ReFeCoGe (space group F-43m) | HSE06 | net magnetic moment μ: 1.00 μB/atom
MgZrZn (space group P4/nmm, tetragonal) | HSE06 | density of electronic states g(E) within roughly 0.2 eV on either side of the Fermi level: 0.484 states/eV per atom | VRH-averaged elastic modulus E: 98.85 GPa | elastic tensor component C11: 113.5 GPa | elastic tensor component C12: 31.21 GPa | elastic tensor component C13: 52.81 GPa | elastic tensor component C33: 83.56 GPa
copper germanium selenide (Cu2GeSe3) (space group Cmc21, orthorhombic) | HSE06 | cell volume per atom: 21.9 Å³ per atom; vs expt.: Cu2GeSe3 (Cc): volume 21.48 Å³/atom (293 K, diffraction)
NiFe2Se4 (space group C2/m, monoclinic) | PBEsol | net magnetic moment μ: 0.18 μB/atom
Al6N4PAs (space group P3m1, trigonal) | r²SCAN | theoretical density: 3.317 g/cc | avg. NN distance r_NN: 1.985 angstrom | lattice constant a: 3.352 angstrom | unit-cell parameter c: 16.66 angstrom | mean first-shell distance at the Al site: 2.030 angstrom
InAu2Sb (space group P-1, triclinic) | HSE06 | density of electronic states g(E) within roughly 0.4 eV on either side of the Fermi level: 0.328 states/eV per atom
Si2HCl5 (space group P21/c) | HSE06+D3 | calculated minimum direct energy gap: 6.191 eV
CaVNO2 (space group I4/mcm, tetragonal) | PBEsol | calculated VBM–CBM gap: 0.00 eV